Formula  Space group  System  Functional  Remark  V/N [Å³/atom]  lab value
Sn4Se3Te  R-3m  -  hybrid DFT (HSE06)  -  28  -
Al2GeSe  I-42d  +3% biaxial strain in the (001) plane  DFT (LDA)  -  24  -
monoclinic Ag2CO3  -  -  BEEF-vdW  -  14  volume 12.57 Å³/atom (diffraction)
PtGe2  Fm-3m  -  HSE12s+SOC  -  18  PtGe2 (Pnnm): volume 17.39 Å³/atom (diffraction)
Al2PSb  R3m  -  DFT (LDA)  -  24  -
Pt2Rh3Al5  P4/mmm  -  MACE-MPA-0 (machine-learned potential)  -  14  -
ScPdF6  P-1  -  hybrid DFT (HSE06)  -  15  -
La2AsSe  P4/mmm  -  hybrid DFT (HSE06)  -  29  -
Ga4Al2SbAs5  C2  -  PET-MAD-S 1.6 (machine-learned potential)  -  19  -
Ga6PAs2Sb3  P3m1  -  DFT (r2SCAN)  -  25  -
Sc2Se2Te  Immm  -  r2SCAN+SOC  -  27  -
Ba3La3YO9  R3  -  DFT (r2SCAN)  -  19  -
CsPbBr3  R-3c  -3% biaxial strain in the (0001) plane  DFT (PBEsol)  -  39  unstrained CsPbBr3 (Pnma): volume 39.83 Å³/atom (diffraction)
MgFeF6  R-3  +1.6% biaxial strain in the (0001) plane  DFT (r2SCAN)  doubtful: two programs disagree under PBEsol  12  -
WZrSi2  Imm2  -  hybrid DFT (HSE06)  -  16  -
Sr2CuGe  R3m  -  DFT (LDA)  -  30  -
TaCr2  Fd-3m  -2% uniaxial strain along [111]  LAK  -  14  unstrained TaCr2 (P63/mmc): volume 14.11 Å³/atom (diffraction)
Ti2WAl  P4/mmm  -  DFT (r2SCAN)  -  16  -
AgN2Te  P-1  -  rVV10  -  26  -
InGa4P5  R3m  -2% uniaxial strain along [0001]  DFT (PBEsol)  -  21  -
Ba4MgZn  P4/mmm  -  HISS  -  48  -
GeSbS3  R3m  -  SCAN+rVV10  -  22  -
Pd5Ag3  Cmmm  -  PET-OMat-S (machine-learned potential)  -  16  -
α-TiPd  -  -  rev-vdW-DF2  -  15  TiPd (Pm-3m): volume 16.08 Å³/atom (diffraction)